Computed values

CaGeO3 perovskite (Pnma) / HSE06 hybrid DFT / volume 10.3 Å³/atom; vs measured: volume = 10.32 Å³/atom (diffraction)
fcc ruthenium / r2SCAN meta-GGA / bulk modulus 333 GPa; vs measured: Ru (P63/mmc): bulk modulus = 320.8 GPa (300 K)
TiCoPt (Cmcm) / r2SCAN meta-GGA / volume 13.8 Å³/atom
CuAl$_{7}$ (Fm-3m) / r2SCAN meta-GGA / density 3.43 g/cm³ / energy above competing phases 67 meV/atom / cohesive energy 3.64 eV/atom / states at Fermi level 0.32 per eV per atom
Mn$_{3}$Fe$_{4}$ (I4/mmm) / r2SCAN meta-GGA (remark: the magnetic order is undecided) / largest atomic moment 3.50 μB / magnetisation 0.50 T / size of the spin polarisation at Fermi level 3 % / lead of parallel spins over the best other order -91 meV per magnetic atom
Rb$_{2}$NaSbSe$_{4}$ (I-42m) / r²SCAN+rVV10 / shear modulus 9 GPa / Young's modulus 23 GPa
LuZr$_{5}$Ge$_{4}$(001) surface (P4/m) / the study of adsorption in HSE06+D4 (starting from r²SCAN's structures) / adsorption energy of CO by HSE06+D4 -4.698 eV
Ba3Zr2O7 (I4/mmm) / HSE06 hybrid DFT / computed band gap 4.68 eV
Sn16PoS31 (R3m) / r2SCAN meta-GGA / energy of formation -0.47 eV/atom
ordered CdTe$_{0.875}$S$_{0.125}$ (F-43m) / r2SCAN meta-GGA / electronic permittivity by r2SCAN 7.40
GaNb(PO$_{4}$)$_{2}$(SO$_{4}$) (Cc), (31-1) face / r2SCAN meta-GGA / surface energy 1.02 J/m2
Ag$_{16}$Mg$_{7}$SnGe$_{8}$O$_{32}$(101) surface (I-4) / r2SCAN meta-GGA / surface energy 0.67 J/m2
RbCuSe$_{4}$ (P2$_{1}$2$_{1}$2$_{1}$) / r2SCAN meta-GGA / net moment 0.00 μB/atom
InTa$_{7}$O$_{19}$ (P-6c2) / r2SCAN meta-GGA / bulk modulus 206 GPa
Y$_{7}$Zr$_{8}$IrN$_{16}$ (P-1) / r2SCAN meta-GGA / computed band gap 0.00 eV
Ga$_{2}$BiP (I-42d), Ga$_\text{i}$ defect / the study of a defect (r²SCAN+rVV10, against HSE06's band edges) / defect's formation energy in mid-gap, under the growth that favours it 1.88 eV / interstitial's formation energy in mid-gap, from its element 1.88 eV
Ti$_{3}$PdO (I4/mcm) / r2SCAN meta-GGA / energy of formation -1.41 eV/atom
TiV5C4 (C2/m) / GGA-PBEsol / shear modulus 122 GPa / Young's modulus 312 GPa
SrCaZn$_{2}$As$_{3}$ (C2/m), Ag$_\text{i}$ defect / the study of a defect (r²SCAN, against HSE06's band edges) / defect's formation energy in mid-gap, under the growth that favours it 1.24 eV / interstitial's formation energy in mid-gap, from its element 1.15 eV
Cu$_{2}$ZnSnS$_{4}$ (CZTS) (Pmn2$_{1}$) / HSE06 hybrid DFT / volume 20.2 Å³/atom; vs measured: Cu2ZnSnS4 (I-4): volume = 20.02 Å³/atom (293 K, diffraction)
AgTe$_{2}$ (C2/m) / r²SCAN+rVV10 / shear modulus 16 GPa / Young's modulus 43 GPa
ordered Hf$_{0.5}$Zr$_{0.5}$C(110) surface (P4/mmm) / r2SCAN meta-GGA / work function 4.15 eV
Sr$_{2}$CaO$_{3}$(11-22) surface (P-3m1) / r2SCAN meta-GGA / ionization energy 3.95 eV
DyFe2Al2B (P4/mmm) / r2SCAN meta-GGA / bulk modulus 108 GPa